- GaInTe₃ (space group Cc, No. 9): r2SCAN bulk modulus 24 GPa
- calcite-type ScBO3 (space group R-3c): r²SCAN+rVV10 bulk modulus 181 GPa [measured: bulk modulus = 166 GPa (synchrotron powder XRD in a diamond anvil cell at room temperature)]
- Li6AuTl (space group R-3m): r²SCAN+rVV10 bulk modulus 31 GPa
- ZrCrCuS₄ (space group Imma, No. 74): r2SCAN bulk modulus 90 GPa
- Sr3Ag2Sn3 (space group Cmcm): r²SCAN+rVV10 bulk modulus 46 GPa
- ZnCd₂Se₃ (space group Cc, No. 9): r2SCAN bulk modulus 56 GPa
- TaW3 (space group Immm): r2SCAN bulk modulus 290 GPa
- Ga₃ZnON₃ (space group P3m1, No. 156): r²SCAN+rVV10 bulk modulus 188 GPa
- Re₄InC₁₄O₁₄I₃ (space group C2/c, No. 15): r²SCAN+rVV10 bulk modulus 10 GPa
- rock-salt MnO: r²SCAN+U bulk modulus 161 GPa [measured: bulk modulus = 149 GPa (300 K, adiabatic)]
- InMg₂AgSe₄ (space group Cm, No. 8): r2SCAN bulk modulus 46 GPa
- HfCrCo (space group Amm2): r2SCAN bulk modulus 111 GPa